DFT results

| compound | symmetry | system | method | atomic volume [Å³/atom] | experiment |
|---|---|---|---|---|---|
| rhombohedral perovskite KNbO3 | - | -2.25% biaxial strain in the (0001) plane | PBE | 12.9 | unstrained KNbO3 (P4mm): volume 12.98 Å³/atom (diffraction) |
| cubic Al | Fm-3m | - | AM05 | 16.1 | volume 16.60 Å³/atom (diffraction) |